{"formula": "Sn3Ge5", "sg": "P-43m", "xc": "r2SCAN", "a [Å]": 6.020}
{"formula": "CdPt₂Ga", "sg": "#69", "xc": "r2SCAN", "a [Å]": 5.806, "length of lattice vector b [Å]": 5.802, "c [Å]": 7.547, "mass density [g/cm^3]": 14.95, "mean distance to the closest neighbouring atom [Å]": 2.788, "mean Cd–neighbor distance (12 nearest neighbors) [Å]": 2.826}
{"formula": "thortveitite-type Y₂Si₂O₇", "case": "Rh_Si, 1 out of 6", "xc": "HSE06", "a [Å]": 6.788, "length of lattice vector b [Å]": 9.021, "c [Å]": 4.879, "mean dopant-site bond length (CN = 4) [Å]": 1.884, "ΔV/V (per-atom volumes) [%]": 2.376}
{"formula": "CaMg₆Pr", "sg": "#187", "xc": "PBEsol", "a [Å]": 6.785, "c [Å]": 5.237, "mass density [g/cm^3]": 2.599, "mean distance to the closest neighbouring atom [Å]": 3.245, "mean Pr–neighbor distance (12 nearest neighbors) [Å]": 3.346}
{"formula": "ordered Hf₀.₅Ti₀.₅C", "case": "film with its surfaces parallel to the (100) planes, t_film ≈ 10 Å, surface ∥ parent {110}_cubic", "xc": "PBEsol", "a [Å]": 4.487, "length of lattice vector b [Å]": 6.307, "mean distance to the closest neighbouring atom [Å]": 2.099, "z_max − z_min of the atomic positions [Å]": 7.797}
{"formula": "Nb₅Se₄", "sg": "#87", "xc": "r2SCAN", "a [Å]": 9.938, "c [Å]": 3.453, "measured": "a = 9.868, c = 3.447 Å (Ti5Te4 type, single crystal, single-crystal X-ray diffraction)"}
{"formula": "Sn₄Ge₃Si₅", "sg": "#6", "xc": "r2SCAN", "remark": "doubtful: the k-mesh, or the interpolation on it, may be too coarse", "a [Å]": 7.235}
{"formula": "Sr₃Au₂Ga₄", "sg": "#12", "xc": "r2SCAN", "a [Å]": 11.64, "length of lattice vector b [Å]": 4.475, "c [Å]": 8.974, "mass density [g/cm^3]": 6.889, "mean distance to the closest neighbouring atom [Å]": 2.839, "interaxial angle β in the conventional cell [°]": 105.2}
{"formula": "Sr₂MnCu₃As₄", "sg": "#115", "xc": "PBEsol", "remark": "not the ground state", "a [Å]": 4.281, "c [Å]": 10.07}
{"formula": "BaAl", "sg": "#166", "case": "Si_Al, 1 out of 14", "xc": "r2SCAN", "a [Å]": 4.545, "c [Å]": 27.96, "mean dopant-site bond length (CN = 3) [Å]": 2.568, "ΔV/V (per-atom volumes) [%]": -1.734}
{"formula": "Ca4Pt2Pd", "case": "(0001) film, about 8 Å thick (on the ordered crystal's own axes)", "xc": "PBEsol", "a [Å]": 4.873, "mean distance to the closest neighbouring atom [Å]": 2.946, "z_max − z_min of the atomic positions [Å]": 5.993}
{"formula": "Cd₅ZnS₃Te₃", "sg": "#8", "xc": "r2SCAN", "a [Å]": 16.17, "length of lattice vector b [Å]": 4.353, "c [Å]": 10.19}
{"formula": "SrCu₂GeSe₄", "sg": "#40", "xc": "r2SCAN", "a [Å]": 10.76, "length of lattice vector b [Å]": 10.82, "c [Å]": 6.571, "measured": "a = 10.807, b = 10.735, c = 6.541 Å (single crystal, single-crystal X-ray diffraction, on the paper's own axes)"}
{"formula": "SrAl₂P₂", "sg": "#194", "case": "Si_Al, 1 out of 12", "xc": "r2SCAN", "a [Å]": 3.889, "c [Å]": 17.19, "mean dopant-site bond length (CN = 4) [Å]": 2.399, "ΔV/V (per-atom volumes) [%]": -1.154}
{"formula": "SrSnO₃", "sg": "#74", "case": "Ru_Sn, 1 out of 6", "xc": "PBEsol", "a [Å]": 5.671, "length of lattice vector b [Å]": 8.009, "c [Å]": 5.741, "mean dopant-site bond length (CN = 6) [Å]": 2.007, "ΔV/V (per-atom volumes) [%]": -1.498}
{"formula": "InAl2Sb3", "sg": "Cc", "case": "Zn substituting for In, 1 in 6", "xc": "r2SCAN", "a [Å]": 7.664, "length of lattice vector b [Å]": 13.32, "c [Å]": 7.670, "mean dopant-site bond length (CN = 4) [Å]": 2.656, "ΔV/V (per-atom volumes) [%]": -1.269}
{"formula": "Bi2Fe4O9", "sg": "Pbam", "case": "Cd substituting for Bi, 1 in 4", "xc": "r2SCAN", "remark": "not the ground state", "a [Å]": 7.990, "length of lattice vector b [Å]": 8.386, "c [Å]": 6.058, "mean dopant-site bond length (CN = 4) [Å]": 2.229, "ΔV/V (per-atom volumes) [%]": -1.378}
{"formula": "FrK₂H₃", "sg": "#164", "xc": "HSE06", "a [Å]": 4.203, "c [Å]": 10.40, "mass density [g/cm^3]": 3.175, "mean distance to the closest neighbouring atom [Å]": 2.942, "separation of the closest pair of atoms [Å]": 2.897}
{"formula": "RaPo₃", "sg": "#127", "case": "As_Po (6-fold site), 1 out of 24", "xc": "r2SCAN", "a [Å]": 8.451, "c [Å]": 4.486, "mean dopant-site bond length (CN = 2) [Å]": 2.782, "ΔV/V (per-atom volumes) [%]": -0.760}
{"formula": "wurtzite BP", "sg": "#186", "case": "Li_B, 1 out of 24", "xc": "r2SCAN", "a [Å]": 3.205, "c [Å]": 5.341, "mean dopant-site bond length (CN = 4) [Å]": 2.161, "ΔV/V (per-atom volumes) [%]": 1.755}
{"formula": "K₃ScCl₆", "sg": "#148", "case": "Y_Sc, 1 out of 4", "xc": "HSE06", "a [Å]": 7.760, "c [Å]": 18.27, "mean dopant-site bond length (CN = 6) [Å]": 2.634, "ΔV/V (per-atom volumes) [%]": 1.854}
{"formula": "BaMg₆Al₂", "sg": "#123", "case": "Au_Mg (14-fold site), 8.33% Au substitution", "xc": "r2SCAN", "a [Å]": 4.806, "c [Å]": 9.529, "mean dopant-site bond length (CN = 14) [Å]": 3.159, "ΔV/V (per-atom volumes) [%]": -2.983}
{"formula": "LaYSbTe", "sg": "#160", "case": "Mn_Sb, 1 out of 7", "xc": "r2SCAN", "a [Å]": 4.458, "c [Å]": 22.04, "mean dopant-site bond length (CN = 6) [Å]": 2.788, "ΔV/V (per-atom volumes) [%]": -1.740}
{"formula": "ordered Tl₂S₀.₅Te₀.₅", "sg": "#2", "xc": "PBEsol", "a [Å]": 4.502, "length of lattice vector b [Å]": 7.008, "c [Å]": 7.028, "mass density [g/cm^3]": 8.574, "mean distance to the closest neighbouring atom [Å]": 2.940, "mean Te–neighbor distance (6 nearest neighbors) [Å]": 3.171}